Simulation summary

ScB3C3 [P-62m] | r²SCAN | cell volume per atom: 10 Å3/atom
LiAlW$_{2}$Si$_{3}$N$_{8}$ [P6$_{3}$/mmc, hexagonal] | r²SCAN | cell volume per atom: 10 Å3/atom
CoPt$_{8}$ [I4/mmm, tetragonal] | r²SCAN | cell volume per atom: 15 Å3/atom
Fe8Co3Au [P4/mmm] | r²SCAN | cell volume per atom: 12 Å3/atom
SrGa5Si [P4/mmm] | r²SCAN | cell volume per atom: 23 Å3/atom
Cu$_{2}$CdSiTeSe$_{3}$ [Cm, monoclinic] | r²SCAN | cell volume per atom: 24 Å3/atom
Sc$_{3}$SiCl$_{3}$ [I4$_{1}$32, cubic] | r²SCAN | cell volume per atom: 21 Å3/atom
orthorhombic-I titania | HSE06+D3 | cell volume per atom: 9 Å3/atom; vs lab value: TiO2 (P42/mnm): volume = 10.41 Å³/atom (diffraction)
WON [P2$_{1}$/c, monoclinic] | r²SCAN | cell volume per atom: 11 Å3/atom
RuVO$_{4}$ [P$\bar{4}$2$_{1}$m, tetragonal] | r²SCANh | cell volume per atom: 10 Å3/atom
tantalum dioxyfluoride (TaO$_{2}$F) [P3$_{1}$21, trigonal] | r²SCAN | cell volume per atom: 15 Å3/atom
ordered W$_{0.25}$Mo$_{0.75}$Re [C2, monoclinic] | r²SCAN | cell volume per atom: 15 Å3/atom
Ta$_{3}$B$_{4}$ [Immm, orthorhombic] | r²SCAN | cell volume per atom: 10 Å3/atom; vs lab value: volume = 10.30 Å³/atom (diffraction)
Ac$_{2}$Ag$_{3}$Al$_{5}$ [P4mm, tetragonal] | PBEsol | cell volume per atom: 22 Å3/atom
Sr$_{2}$Nd$_{4}$Y$_{2}$Bi$_{4}$O$_{6}$Te [I4mm, tetragonal] | r²SCAN | cell volume per atom: 24 Å3/atom
TlCuO [P2$_{1}$2$_{1}$2$_{1}$, orthorhombic] | r²SCAN+U | cell volume per atom: 20 Å3/atom
Ag$_{3}$CdIn$_{4}$ [P1, triclinic] | r²SCAN+rVV10 | cell volume per atom: 22 Å3/atom
gallium (Ga) [Pnnm, orthorhombic] | PBEsol | cell volume per atom: 19 Å3/atom; vs lab value: Ga (Cmcm): volume = 18.68 Å³/atom (257 K, diffraction)
BeTeO$_{4}$ [I$\bar{4}$, tetragonal] | HSE06 | cell volume per atom: 15 Å3/atom
MgAl$_{3}$NOF$_{12}$ [Cm, monoclinic] | r²SCAN+rVV10 | cell volume per atom: 13 Å3/atom
La$_{6}$O$_{6}$(O$_{2}$)$_{5}$ [C2/m, monoclinic] | r²SCAN+rVV10 | cell volume per atom: 14 Å3/atom
β-tellurium dioxide | r²SCAN | cell volume per atom: 16 Å3/atom; vs lab value: volume = 15.36 Å³/atom (diffraction)
LiLuMo$_{2}$O$_{8}$ [I$\bar{4}$, tetragonal] | HSE06 | cell volume per atom: 12 Å3/atom
Al$_{7}$BN$_{8}$ [Cm, monoclinic] | HSE06 | cell volume per atom: 10 Å3/atom